Calculated properties

According to PBEsol+DMFT, FeS (space group P63/mmc) has a highest long-lived on-site d-electron moment in the paramagnetic (PM) phase of 0.482 Bohr magnetons, a max. d-shell μ_inst of 1.725 Bohr magnetons and a QP mass enhancement of 1.620.
At the DFT-r2SCAN level, tantalum arsenide (TaAs) (space group I41md, #109) (strained +3% in shear between [001] and [110]) shows a lowest zone-centre optic mode frequency (negative when imaginary) of 124.4 cm^-1.
According to DFT (LDA), iron monoaluminide (FeAl) (space group Imma, #74) has a density of states N(E) averaged over approximately EF ± 0.2 eV of 0.909 states/eV per atom, an average Fermi velocity of 2.664 10⁵ m/s, a spin polarization P close to the Fermi level of -41.93 % and a largest atomic spin magnetic moment of 1.756 Bohr magnetons. In experiments on FeAl (Pm-3m), the ordered moment is 0 μB (for Fe).
According to DFT-PBEsol, rock-salt InN (space group Fm-3m) (-1% uniaxial strain along [111]) has a mean atomic volume of 12 Å^3/atom. As measured, unstrained InN (P63mc) has a volume of 15.39 Å³/atom (diffraction).
According to PET-OMat-S+D3(BJ) (machine-learned potential), BeMgSn2As4 (space group I-4, #82) has a mean atomic volume of 24 Å^3/atom.
At the DFT-PBEsol level, CaZnSi (space group P63/mmc, #194) (remark: doubtful) shows a phonon-limited basal-plane resistivity at 300 K of 56.98 μΩ·cm, a phonon resistivity ρph parallel to c at T = 300 K of 112.0 μΩ·cm, a λe-ph of 0.194 and a mean free path le of conduction electrons at 300 K of 14.53 nm.
At the rVV10 level, Bi3SbS4Te2 (space group Pm, #6) shows a B0 of 35 GPa.
According to PET-OMAD-S+D3(BJ) (machine-learned potential), Cu2GaAlTe4 (space group I-4, #82) has a heat of formation of -0.2 eV per atom.